Al2O3: α-Al2O3 with 1 C and 2 H added, structure 1d39ac by r²SCAN → total energy change from the initial state -7.63 eV
MnCN2 [R-3m] by r²SCAN → enthalpy of formation -0.30 eV/atom
gallium zirconium chloride GaZrCl [No. 129] by r2SCAN+rVV10 → magnetic moment 0.00 μB per atom
Rb₂B₄N₄S [No. 194] by r²SCAN → enthalpy of formation -1.29 eV/atom
inverse perovskite LiSrH3 [Pm-3m] by r2SCAN+rVV10 → magnetic moment 0.00 μB per atom
Th₂AsTe₂ [No. 63] by r²SCAN → calculated band-gap energy 0.00 eV
nickel silicide NiSi₂ [No. 225], (111) surface plane, non-spin-polarized by r2SCAN+rVV10 → surface energy γ 1.36 J/m2
intermetallic CaNi₄In [No. 216] by r²SCAN → density 7.61 g/cm^3, E_compound − E_competing phases 22 meV atom⁻¹, atomisation energy per atom 4.02 eV/atom, D(E_F) 0.59 per eV per atom
barium phosphide BaP [No. 225], (100) surface plane by r2SCAN+rVV10 → work function φ 3.24 eV
La–MgS–Ge(110) junction with 3 atomic planes of MgS by our DFT code (LDA) → electron Schottky barrier 0.394 eV, W_sep 1.43 J/m2
La2Co2AlGe [P4mm] by GGA-PBEsol → magnetic moment 0.00 μB per atom
MgO: MgO with 2 B, 1 C and 1 O added, and 2 Mg removed, in charge state +1, structure 1d65e1 by our DFT code (PBEsol) → total energy change from the initial state -0.85 eV
TlCu3Se2 [C2/m] by r²SCAN → enthalpy of formation -0.24 eV/atom
NV⁻ center in diamond with one Si atom at a side site under (+1, +1, +0.5)% strain by VASP (PBE) → longitudinal zero-field splitting 2954 MHz, ZFS parameter E 382 MHz, isotropic hyperfine coupling of ¹³C at C1 98.9 MHz
sodium magnesium hydride NaMgH₃ [No. 227] by r²SCAN → V/N 12.2 Å³/atom; vs lab value: NaMgH3 (Pnma): volume = 11.39 Å³/atom (diffraction)
NH4CdCl3-type RbPbI₃ by r2SCAN+rVV10 → magnetic moment 0.00 μB per atom